Simulation summary

BaSr2Zn3O6 (space group C2) by GGA-PBEsol -> mean electronic relative permittivity 4.099, long-wavelength refractive index (mean over directions) 2.025
(110)-oriented AuLa2OP2 surface (space group C2/m, No. 12), 11.9 Å film by r2SCAN+D3(BJ) -> ionization energy 2.9 eV
P3V5 (space group P6_3/mcm, No. 193), Sb-for-P substitution (Sb_P), 1 in 12 by GGA-PBEsol -> substitution energy 3.5 eV
BaNi2V2O8 (space group R-3), S substituting for O (site 2 of 2), 1 in 32 by DD-r2SCANH -> calculated widest gap near the Fermi level 3.829 eV, calculated gap between filled and empty levels 3.829 eV, net spin moment of the cell 0.000 μB, largest spin moment on one atom 1.746 μB
GaGeMn (space group P4/nmm, No. 129) by GGA-PBEsol -> density of states within about 0.4 eV of the Fermi level 0.590 states/eV per atom, spin polarisation near the Fermi level -39.12 %, largest spin moment on one atom 1.787 μB; vs experiment: ordered moment = 1.66 μB (Cu2Sb type, for Mn, M(I) site)
Cl6InRb2Sc (space group R-3, No. 148), neutral Cl vacancy (VCl), 30-atom cell by GGA-PBEsol -> net spin moment of the cell 1 μB, largest spin moment on one atom 0.227 μB
cubic double perovskite strontium aluminum niobate, Bi-for-Nb substitution (BiNb), 1 in 4 by LDA (remark: doubtful: it includes the strain energy of another functional's geometry) -> substitution energy 8.0 eV
ordered HfS0.5Se1.5 (space group P2_1/m, No. 11) by r2SCAN+D3(BJ) -> calculated smallest direct gap 1.063 eV; vs experiment: HfS0.5Se1.5 (alloy, P-3m1): band gap = 1.35 eV (300 K, optical absorption edge)
GeHgSe (space group Pmn2_1, No. 31) by PET-OMat-S (machine-learned potential) (remark: doubtful: it relaxed to a cell whose proportions differ from the given one's by over 8%) -> lowest optical phonon at the zone centre (negative if imaginary) 17.41 cm⁻¹
YSc3Al2N6 (space group Cm), O substituting for N (next to 1 Al and 5 Sc), 8.33% O by LDA -> calculated widest gap near the Fermi level 0.520 eV, calculated gap between filled and empty levels 0.000 eV
(010)-oriented HgMg2Se3 surface (space group Cc, No. 9), 19.1 Å film by HSE06 -> ionization energy 6.6 eV
Au2BaCa2 (space group I4/mmm, No. 139), Ga-for-Au substitution (GaAu), 1 in 10 by HSE06 -> substitution energy 0.8 eV
Al4CuRh5 (space group P4/mmm, No. 123) by r²SCAN -> energy of formation -1.0 eV/atom
Ga3AlN4 (space group Pmm2), Si substituting for N (next to 1 Al and 3 Ga), 1 in 16 by r2SCAN+D3(BJ)-ATM -> substitution energy 6.4 eV
(10-10)-oriented HfRu3Zr2 surface (space group P-3m1, No. 164), 3.9 Å film by HSE06 -> work function 3.6 eV
lanthanum vanadate (LaVO4) (space group P4/nbm, No. 125) by HISS -> calculated band gap 4.8 eV; vs experiment: LaVO4 (monoclinic monazite, P21/c): band gap = 3.5 eV (powder)
MoSeTe, P substituting for Te in a sheet, 1 in 12 by r²SCAN (remark: doubtful) -> electron affinity 4.8 eV
NiAs-type CuSn, Si-for-Sn substitution (SiSn), 1 in 16 by BEEF-vdW -> substitution energy 0.7 eV
Ag3Au3Sb4Sn4 (space group P-1, No. 2) by PET-MAD-S 1.6 (machine-learned potential) -> energy of formation 0.0 eV/atom
MoW2 (space group I4/mmm, No. 139) by PBEsol+DMFT -> largest lasting moment of a d shell in the paramagnet 0.056 μB, largest instantaneous moment of a d shell 1.715 μB, mass enhancement of the quasiparticles 1.031
Al2GeMn, (001) thin film, about 8 Å thick (on the ordered crystal's own axes) by PBEsol+DMFT -> calculated band gap 0.0 eV
(10-10)-oriented MgZn2-type ScTc2 surface, 4.5 Å film by HSE06 -> density of states within about 0.2 eV of the Fermi level 0.827 states/eV per atom
ClHgI2 (space group P1, No. 1), Se-for-I substitution (SeI) (site 3 of 4), 1 in 16 by HSE06+D3(BJ) (remark: doubtful: it includes the strain energy of another functional's geometry) -> substitution energy 1.6 eV
alpha-tellurium dioxide (space group P4_12_12, No. 92), Sc-for-Te substitution (ScTe), 1 in 16 by HSE06 (remark: doubtful: it includes the strain energy of another functional's geometry) -> substitution energy -4.6 eV